| Formula | Symmetry | System | experimental value | Theory | Result |
|---|---|---|---|---|---|
| hexagonal magnesium telluride (MgTe) | P63/mmc, hexagonal | - | MgTe (P63mc): formation enthalpy = -208 kJ/mol (powder, tabulated experimental enthalpy) | r2SCAN+rVV10 | ΔEf -1.00 eV atom⁻¹ |
| triclinic Li11CuMo6O24 | P1, triclinic | carriers: holes | - | HSE06 | assured hole density-of-states effective mass (HSE06) 15.69 m₀; valence band complexity factor Nv*K* from HSE06 0.0; assured hole complexity factor calculated with the HSE06 hybrid functional 0.0; smallest HSE06-calculated vertical energy distance from the hole band to the next band near the VB edge 0.10 eV |